Simulation summary

Formula  Space group  System  Functional  Result  observed
ZrSc2Cd  P4/mmm, No. 123  +2.25% biaxial strain in the (001) plane, other dimensions held  r2SCAN  density of states within about 0.2 eV of the Fermi level 0.953 states/eV per atom; mean Fermi velocity 2.434 10⁵ m/s; energy relative to the unstrained cell 9.903 meV/atom; mean in-plane stress, positive in tension 3.264 GPa  -
L10 FeNi  P4/mmm  +2.4% uniaxial strain along [001], other dimensions held  WC  density of states within about 0.2 eV of the Fermi level 0.647 states/eV per atom; mean Fermi velocity 4.462 10⁵ m/s; spin polarisation near the Fermi level -30.05 %; largest spin moment on one atom 2.579 μB  unstrained FeNi (alloy, Fm-3m): ordered moment 2.6 μB (for Fe, neutron diffuse scattering)
PdNi2Co  P4/mmm, No. 123  +2% biaxial strain in the (001) plane, other dimensions held  WC  density of states within about 0.2 eV of the Fermi level 1.145 states/eV per atom; mean Fermi velocity 3.021 10⁵ m/s; spin polarisation near the Fermi level -68.29 %; largest spin moment on one atom 1.900 μB  -
AgNi4Ca2Sb3  P-4m2, No. 115  -  r2SCAN+rVV10  density of states within about 0.2 eV of the Fermi level 0.509 states/eV per atom  -
Sb2B3N5  I-4m2, No. 119  -  revTPSS  density of states within about 0.2 eV of the Fermi level 0.136 states/eV per atom  -
RhRu3Ni2Pt2  I4mm, No. 107  -  MS0  density of states within about 0.2 eV of the Fermi level 1.165 states/eV per atom  -
AlHg4Hf5  P4/mmm, No. 123  -  LDA  density of states within about 0.2 eV of the Fermi level 0.777 states/eV per atom  -
TaHf2S2Se4  P3m1, No. 156  -1.6% uniaxial strain along [0001]  rev-vdW-DF2  density of states within about 0.2 eV of the Fermi level 0.324 states/eV per atom; energy relative to the unstrained cell 0.940 meV/atom; uniaxial stress, positive in tension -0.761 GPa  -